[HSE06 hybrid DFT] AgInTe3Zn (space group Cm): phonon thermal conductivity along a at 300 K from the BTE with HSE06 force constants = 2.90 W/mK, b-axis lattice thermal conductivity at 300 K (HSE06, phonon BTE) = 3.28 W/mK, lattice thermal cond. κ_latt ∥ c (T = 300 K, HSE06, Boltzmann eq.) = 2.67 W/mK, thermal-conductivity-weighted median phonon mean free path at 300 K from HSE06 BTE calculations = 133.0 nm, orientation-averaged phonon thermal conductivity at 300 K excluding phonon-isotope scattering (BTE with the HSE06 hybrid functional) = 2.98 W/mK, HSE06-BTE ratio of four-phonon to total scattering for heat-conducting modes at T = 300 K = 23.0 %
[r2SCAN meta-GGA] Ag6F12Rh (space group R-3): modulus of rigidity = 13 GPa, Young's modulus E = 35 GPa
[Boltzmann equation in r2SCAN] O5SiV2 (space group P-1), temperature: 300, grain: 20: mean relative spectral width of the phonon modes at 300 K from Boltzmann transport theory at the r²SCAN level = 0.94 %, off-diagonal share of the lattice thermal conductivity at 300 K from r2SCAN Boltzmann transport = 3.85 %
[the Boltzmann equation for a metal (on r2SCAN's electron-phonon coupling, with PBEsol's spin-orbit correction)] Al4Ru2Th3 (space group P-62m), spin-orbit: if heavy: phonon-limited electrical resistivity at 300 K = 68.62 uOhm cm, ρ_ph(300 K) along the best-conducting direction (r2SCAN, SOC-corrected where applicable) = 42.92 uOhm cm, ratio of worst-direction to best-direction resistivity in r2SCAN, after any SOC correction = 2.28, r2SCAN electron mean free path at 300 K, including any spin-orbit correction = 3.5 nm, electron transport relaxation time τ_tr at 300 K (Drude model, r2SCAN, incl. any SOC correction) = 7.8 fs, r2SCAN resistivity of a square wire of width 8 nm at 300 K, including any spin-orbit correction = 55.4 uOhm cm
[r2SCAN meta-GGA] Tl2SeBr6 (space group I4/m), (100) surface: surface formation energy = 0.1 J/m^2
[an optimally tuned hybrid with spin-orbit coupling] Ba3O6Sc2 (space group I4/mmm): calculated energy band gap = 4.1 eV
[r2SCAN+U] O9V3Y2 (space group P21): volume per atom = 11 Å^3/atom
[derived from AMSET without the carriers' screening of phonons (r2SCAN's bands fitted to HSE06's, with spin-orbit coupling), and from the phonons' Boltzmann equation (r2SCAN)] GaInO4Zn (space group R3m): n-type zT_max at 600 K with κ_lat extrapolated from 300 K = 0.012
[HSE06, with r2SCAN's spin-orbit correction] Au2GeSe4Sr (space group I222): calculated photodiode band gap = 1.11 eV
[HSE06 hybrid DFT] AsBr2K5S4 (space group Amm2): calculated smallest valence-to-conduction band separation at the same k-point = 3.38 eV
[r2SCAN+U] BaMnO6Te (space group P312): bulk modulus B = 103 GPa
[HSEsol] NbO4Sn (space group Cm): high-frequency dielectric constant ε_∞ = 5.31, frequency of the lowest-lying optic mode at the zone centre = 72 cm-1, highest phonon frequency at Γ with the non-analytical term correction = 902 cm-1
[r2SCAN meta-GGA] Li2O4SiSr (space group P3121): E_form = -2.9 eV per atom
[r2SCAN meta-GGA] O7Pt2Sc2 (space group Fd-3m): fraction of the positive contribution to thermal expansion canceled by modes with negative Grüneisen parameters at 300 K (r2SCAN) = 0.00 %, orientationally averaged coefficient of linear thermal expansion α_L at 300 K from fully quasiharmonic r²SCAN calculations = 7.6 10⁻⁶/K, largest principal thermal expansion coefficient at 300 K calculated with r2SCAN = 7.3 10⁻⁶/K, lowest linear thermal expansion coefficient in any direction at 300 K (r2SCAN) = 7.3 10⁻⁶/K, r2SCAN linear CTE along the least expanding axis at 300 K = 7.3 10⁻⁶/K
[r2SCAN+rVV10] GaGeSe (space group R-3m): maximum directional lattice thermal conductivity at 300 K from the Boltzmann transport equation with r2SCAN = 19.70 W/mK
[r2SCAN+rVV10] chalcopyrite AgInSe2, without spin polarization: crystal density = 5.73 g/cm3, cohesion energy = 3.30 eV per atom [lab value: AgInSe2 (I-42d): cohesive energy 3.122 eV per atom (mass spectrometry); AgInSe2 (chalcopyrite, I-42d): density 5.81 g/cm³ (X-ray)]
[r2SCAN meta-GGA] GeLaMgSi (space group I41/amd): E_form = -0.7 eV per atom
[r2SCAN meta-GGA] BaInSn (space group P63/mmc): bulk modulus B = 34 GPa
[r2SCAN+D4] rhombohedral Bi2Te3 (space group R-3m): calculated smallest valence-to-conduction band separation at the same k-point = 0.76 eV, calculated E_g (with SOC) = 0.06 eV [lab value: smallest direct gap 0.18 eV, band gap 0.15 eV (tellurobismuthite)]
[r2SCAN meta-GGA] langasite-type Ba3Ga3O14Si2Ta, (20-21) slab: surface formation energy = 1.1 J/m^2
[r2SCAN+U] Cu2GdO4 (space group C2/c): bulk modulus B = 170 GPa
[r2SCAN, of the electrons alone, at long wavelengths] cadmium thiogallate (CdGa2S4): birefringence δ = 0.005, refractive index (RI) = 2.316 [lab value: refractive index 2.3 (in the basal plane)]
[r2SCAN+U] LiSrTaF8 (space group I-4), no spin: crystal density = 4.87 g/cm3
[Meep, on r2SCAN+rVV10 with the gap of HSE06] β-NOTa (space group P21/c), gap: HSE06, wavelength: 633, pitch: 285, height: 948: flat-lens zone efficiency at λ = 633 nm = 87.5 %
[r2SCAN+U] CuMg2V2O8 (space group P21/c) (remark: the magnetic order is undecided): maximum local moment m_max = 0.71 μ_B, volume magnetization μ_0M = 0.08 T, energy gain of the FM state over the most stable alternative spin configuration = 0.0 meV per magnetic atom
[HSE06 hybrid DFT] 2H-CSi: calculated smallest valence-to-conduction band separation at the same k-point = 5.06 eV, crystal density = 3.24 g/cm3, energy relative to competing phases = -273 meV per atom [lab value: density 3.2 g/cm³ (2H wurtzite, single crystal, X-ray density, X-ray diffraction); CSi (3C, F-43m): smallest direct gap 6.0 eV (298 K)]
[an independent-particle absorption spectrum (r2SCAN+U, shifted to HSE06's gap)] Ba3Ru2O9 (space group C2/c), gap: HSE06, wavelength: 589, thickness: 30: calculated absorption onset offset E_onset − E_g = 0.05 eV, RI at 589 nm = 2.29, Δn at 589 nm = 0.190
[r2SCAN+rVV10] Ba8HRh2 (space group C2/m), (201) slab: vacuum work function = 2.4 eV
[Boltzmann equation in r2SCAN, with Se's mass set to 127.6] stannite Cu2Se4SiZn, temperature: 300, mass of: Se, mass: 127.6: relative coherence contribution to the lattice thermal conductivity at 300 K (BTE, r2SCAN, one element's mass changed) = 2.00 %, four-phonon scattering fraction for heat-carrying modes at 300 K from the Boltzmann transport equation with r2SCAN and an altered atomic mass for one element = 17.0 %, phonon mean free path at 50% cumulative lattice thermal conductivity at 300 K (BTE, r2SCAN, one element's mass changed) = 96.6 nm, a-axis lattice thermal conductivity κ_lat at 300 K with mass substitution on one element (r2SCAN, phonon BTE) = 6.53 W/mK, κ_l,b (300 K, BTE, r2SCAN, mass substitution on one element) = 6.53 W/mK, κ_L along c at 300 K (r2SCAN BTE, mass of one atomic species changed) = 5.60 W/mK
[r2SCAN meta-GGA] Hf2OZr2 (space group Cmce): net magnetic moment μ = 0.0 μ_B/atom
[r2SCAN+rVV10] CHo2N2O2 (space group P-3m1), (01-11) slab (remark: 4f levels left out): ionization potential (IP) = 5.7 eV
[r2SCAN+rVV10] Na7Cd2 (space group P-3m1), (10-11) surface: surface formation energy = 0.3 J/m^2